{"compound": "hexagonal K3Cl2I", "space_group": "P-6m2, hexagonal", "method": "SevenNet-l3i5+D3(BJ) (machine-learned potential)", "remark": "without LO-TO splitting", "ω_max(Γ) [cm^-1]": 182}
{"compound": "ZnO", "system": "+2.4% uniaxial strain along [0001]", "method": "PBE", "remark": "without LO-TO splitting", "ω_max(Γ) [cm^-1]": 504, "expt.": "unstrained ZnO (P63mc): highest zone-centre phonon = 551.7 cm⁻¹ (single crystal, 10 K, inelastic neutron scattering)"}
{"compound": "monoclinic Ta2As3P", "space_group": "Cm, monoclinic", "system": "-1% uniaxial strain along [001]", "method": "PBEsol", "remark": "without LO-TO splitting", "ω_max(Γ) [cm^-1]": 351}
{"compound": "rock-salt ZrN", "space_group": "Fm-3m", "system": "+2.4% biaxial strain in the (001) plane, other dimensions held", "method": "PET-MAD-S 1.6 (machine-learned potential)", "remark": "without LO-TO splitting", "ω_max(Γ) [cm^-1]": 471}
{"compound": "Sr2RuSnO6", "space_group": "I4/m", "method": "SevenNet-0 (machine-learned potential)", "remark": "without LO-TO splitting", "ω_max(Γ) [cm^-1]": 707}
{"compound": "rutile GeO2", "space_group": "P42/mnm", "system": "+1% uniaxial strain along [001]", "method": "PBE", "remark": "without LO-TO splitting", "ω_max(Γ) [cm^-1]": 782, "expt.": "unstrained GeO2 (rutile, P42/mnm): highest zone-centre phonon = 870 cm⁻¹ (single crystal, nonpolarized backscattering Raman)"}
{"compound": "In2Ga3AuBi6", "space_group": "P3m1", "method": "PET-OMAD-S (machine-learned potential)", "remark": "without LO-TO splitting", "ω_max(Γ) [cm^-1]": 172}
{"compound": "TiN", "system": "+2% uniaxial strain along [001]", "method": "PBE+D3(BJ)-ATM", "remark": "without LO-TO splitting", "ω_max(Γ) [cm^-1]": 537}